When ordered In0.8Ga0.2P0.8Sb0.2 in Imm2 is calculated with HSE06, the calculated bandgap is 0.8 eV. In experiments on Cd0.25Zn0.75O (alloy, P63mc), the band gap is 2.46 eV (film, near-band-edge luminescence). We ran HSE06 on ordered Cd0.25Zn0.75O in P-4m2 and found that its calculated bandgap is 1.8 eV.